Computed values

Compound; Space group; System; Functional; Remark; Result; observed
CsRbHf₄Zr₄N₁₀; Pmma; -; r²SCAN+rVV10; -; "rigidity modulus 100 GPa; elastic modulus 251 GPa"; -
Fe₆Sn₂₃ (111); Fm3̄m; -; r2SCAN; on (111), O next to Sn, H to Fe; "r2SCAN E_act for H₂O_ads dissociation 1.11 eV; r²SCAN barrier height E_b for dissociative chemisorption of gaseous H₂O 0.97 eV; r2SCAN energy of H₂O fragments coadsorbed on neighboring sites 0.14 eV; transition-state (TS) energy for H₂O splitting at the r2SCAN level 0.97 eV"; -
Ti3Au2ZnAl6; P4/mmm; -; r²SCAN+rVV10; -; atomic volume 15.4 Å³/atom; -
Co₃TiTa₂Te₆; P31m; -; r²SCAN+rVV10; -; total magnetic moment per atom 0.00 Bohr magnetons per atom; -
MgNi₂₆Pd₂In₈Ga₃N₈; Pm; -; r2SCAN; -; "crystal density 8.79 g/cc; energy relative to the most stable decomposition products 95 meV per atom; crystal binding energy relative to isolated atoms 4.25 eV atom⁻¹; density of states at the Fermi level 0.31 per eV per atom"; -
BaLa₂W₆Si₆C₃; P4/mmm; -; r2SCAN; -; "rigidity modulus 116 GPa; elastic modulus 278 GPa"; -
Ba2GaSbO6; Fm-3m; -; r2SCAN; -; ε_∞ (r2SCAN) 4.56; -
Sr₅W₃O₁₄; Aea2; -; r2SCAN; -; "crystal density 6.39 g/cc; energy relative to the most stable decomposition products 65 meV per atom; crystal binding energy relative to isolated atoms 6.18 eV atom⁻¹"; -
Sb₂Te₃ (0001); P3̄c1; -; r²SCAN+rVV10; -; γ_surf 0.13 J/m2; -
LiAlC; P4/nmm; -; r2SCAN; -; "crystal density 2.34 g/cc; energy relative to the most stable decomposition products 53 meV per atom; crystal binding energy relative to isolated atoms 4.44 eV atom⁻¹"; -
Tl₂Ni₃Fe₃Te₆; P6̄; -; r2SCAN; -; atomic volume 23.9 Å³/atom; -
Hf2Ta4C5; P3112; -; r2SCAN; -; "crystal density 13.83 g/cc; energy relative to the most stable decomposition products 6 meV per atom; crystal binding energy relative to isolated atoms 8.37 eV atom⁻¹; density of states at the Fermi level 0.16 per eV per atom"; -
BaLa₂Fe₂O₇; P4₂/mnm; -; r²SCAN+U; -; K_0 146 GPa; -
TlSc₃O₆; Ia3̄; Vac_O⁰; r2SCAN; -; change in total supercell magnetisation on introducing a vacancy 0.00 μ_B; -
TiO; Pm3̄m; -; r2SCAN; -; atomic volume 11.1 Å³/atom; TiO (Fm-3m): volume = 9.89 Å³/atom (diffraction)
NbRe₂N₂ (101̄1); P6₃/mmc; -; r2SCAN; -; γ_surf 2.74 J/m2; -
Ti₁₂GeW₂O₃₂; C2; -; r2SCAN; -; ε_∞ (r2SCAN) 5.71; -
NaLa₂CoO₆; P2₁/c; -; r2SCAN; -; maximum atomic magnetic moment μ_max 1.43 μ_B; -
TaSi₄N₇; P6₃mc; -; HSE06; -; total magnetic moment per atom 0.00 Bohr magnetons per atom; -
Sr₄YBi₂AlO₁₂; P2₁/c; -; HSE06; -; computed E_g^SOC 3.17 eV; -
BaCaY₂F₁₀; I4/mmm; -; HSE06; -; computed band-gap energy 8.95 eV; -
Ag₂In₂GeSe₆; Cc; -; r²SCAN+rVV10; -; atomic volume 26.1 Å³/atom; volume = 25.76 Å³/atom (diffraction)
L12 YAl₃; -; -; r²SCAN, from the Fermi surface; -; ⟨ħω_p⟩ 5.98 eV; -
DyTm2Ru2GaGe2; Cmcm; (010) surface; RPBE; -; RPBE-calculated nitrogen adsorption energy ΔE_N* -1.14 eV; -
K₂MnAlO₄; I4̄; -; r²SCAN+U; -; atomic volume 14.4 Å³/atom; -
Ca₃InO (210); Pm3̄m; -; r2SCAN; -; vacuum work function 2.78 eV; -
Ta₆AlBi; I4/mmm; -; r2SCAN; -; atomic volume 19.9 Å³/atom; -
Ba16W7ReO39N; Cm; (010) surface; r2SCAN; -; γ_surf 1.17 J/m2; -
Pt₂Ga₃ (011̄1); P3̄m1; -; r2SCAN; -; vacuum work function 4.47 eV; -
LaAsO₃; P2₁/c; -; HSE06; -; total magnetic moment per atom 0.00 Bohr magnetons per atom; -
La₂ThTe₃; Immm; -; RPBE; -; RPBE-calculated hydrogen adsorption energy ΔE_H* -0.22 eV; -
ZrV₄O₁₂; R3̄; -; r²SCAN+U; -; total magnetic moment per atom 0.00 Bohr magnetons per atom; -